Formula, Symmetry, System, Method, Remark, Result, experimental value
In2PAs, "P-4m2, tetragonal", -, PBE, -, cell parameter a 4.292 Å; lattice constant c 6.072 Å; crystallographic density D_x 4.982 g/cc; mean NN distance 2.614 Å; smallest first-neighbour distance of indium 2.599 Å; maximum first-shell bond length around indium 2.659 Å, -
CoPtCu6, P-6m2, +1.5% biaxial strain in the (0001) plane, PBE, -, cell parameter a 5.291 Å; lattice constant c 4.189 Å; crystallographic density D_x 10.38 g/cc; mean NN distance 2.586 Å; smallest first-neighbour distance of platinum 2.615 Å; maximum first-shell bond length around platinum 2.646 Å, -
ThRh2, "P63/mmc, hexagonal", P = 6 GPa, r²SCAN, -, cell parameter a 4.655 Å; lattice constant c 5.840 Å; crystallographic density D_x 13.27 g/cc; mean NN distance 2.765 Å; smallest first-neighbour distance of rhodium 2.688 Å; maximum first-shell bond length around rhodium 3.059 Å, "ThRh2 (P63/mmc) at ambient pressure: a = 4.629, c = 5.849 Å (diffraction)"
RbCuAlN2, P-4m2, -1% biaxial strain in the (001) plane, PBE, -, cell parameter a 3.648 Å; lattice constant c 6.381 Å; crystallographic density D_x 3.990 g/cc; mean NN distance 2.191 Å; smallest first-neighbour distance of copper 1.982 Å; maximum first-shell bond length around copper 1.982 Å, -
GaAlBN3, "Cm, monoclinic", P = 16 GPa, r2SCAN+D3(BJ), -, cell parameter a 10.15 Å; b 2.767 Å; lattice constant c 8.394 Å; crystallographic density D_x 4.828 g/cc; mean NN distance 1.673 Å; smallest first-neighbour distance of nitrogen 1.458 Å, -
Fe2CoNi, P4/mmm, -0.75% biaxial strain in the (001) plane, PBE, -, cell parameter a 2.886 Å; lattice constant c 5.518 Å; crystallographic density D_x 8.285 g/cc; mean NN distance 2.461 Å; smallest first-neighbour distance of cobalt 2.458 Å; maximum first-shell bond length around cobalt 2.886 Å, -
Sr2La2V4O11, "P1, triclinic", -, PBE+U, -, cell parameter a 3.945 Å; b 8.116 Å; lattice constant c 8.738 Å, -
CsRb3V2F12, "P-4m2, tetragonal", -, PBE+U, -, cell parameter a 6.236 Å; lattice constant c 9.047 Å, -
CsNi2As6O18, "Cm, monoclinic", -, PBE+U, -, cell parameter a 10.75 Å; b 13.95 Å; lattice constant c 6.591 Å; β (conventional cell) 109.8 deg, -
InGa3Se3S, "P3m1, trigonal", P = 3 GPa, r2SCAN+D3(BJ), -, cell parameter a 3.711 Å; lattice constant c 15.45 Å; crystallographic density D_x 5.344 g/cc; mean NN distance 2.441 Å; smallest first-neighbour distance of indium 2.569 Å; maximum first-shell bond length around indium 2.577 Å, -
WMoO6, -, sheet, PBEsol, -, cell parameter a 3.706 Å; b 3.804 Å; mean NN distance 1.779 Å; out-of-plane distance between the outermost atoms 6.331 Å; smallest first-neighbour distance of tungsten 1.697 Å; maximum first-shell bond length around tungsten 1.997 Å, -
Al4PAsSb2, "Cm, monoclinic", -, PBEsol, -, cell parameter a 13.81 Å; b 4.148 Å; lattice constant c 7.181 Å; crystallographic density D_x 3.749 g/cc; mean NN distance 2.473 Å; β (conventional cell) 100.0 deg, -
Pb5S4Se, I4/mmm, at 4.5 GPa, LDA, -, cell parameter a 4.080 Å; lattice constant c 28.84 Å; crystallographic density D_x 8.599 g/cc; mean NN distance 2.862 Å; smallest first-neighbour distance of lead 2.848 Å; maximum first-shell bond length around lead 2.949 Å, -
TaVO5, "P2/m, monoclinic", -, PBEsol, -, cell parameter a 6.519 Å; b 3.609 Å; lattice constant c 7.471 Å; crystallographic density D_x 5.989 g/cc; mean NN distance 1.819 Å; β (conventional cell) 100.2 deg, -
AgAlTi2O6, "P4/mmm, tetragonal", -, PBE, -, cell parameter a 3.862 Å; lattice constant c 7.578 Å; crystallographic density D_x 4.798 g/cc; mean NN distance 2.044 Å, -
MnGeO3, "R3c, rhombohedral", P = 5 GPa, r²SCAN, not the ground state, cell parameter a 5.110 Å; lattice constant c 12.84 Å; crystallographic density D_x 6.023 g/cc; mean NN distance 1.908 Å; smallest first-neighbour distance of germanium 1.868 Å; maximum first-shell bond length around germanium 1.931 Å, "MnGeO3 (orthopyroxene, Pbca) at ambient pressure: density 4.777 g/cm³ (calculated from lattice constants, X-ray diffraction)"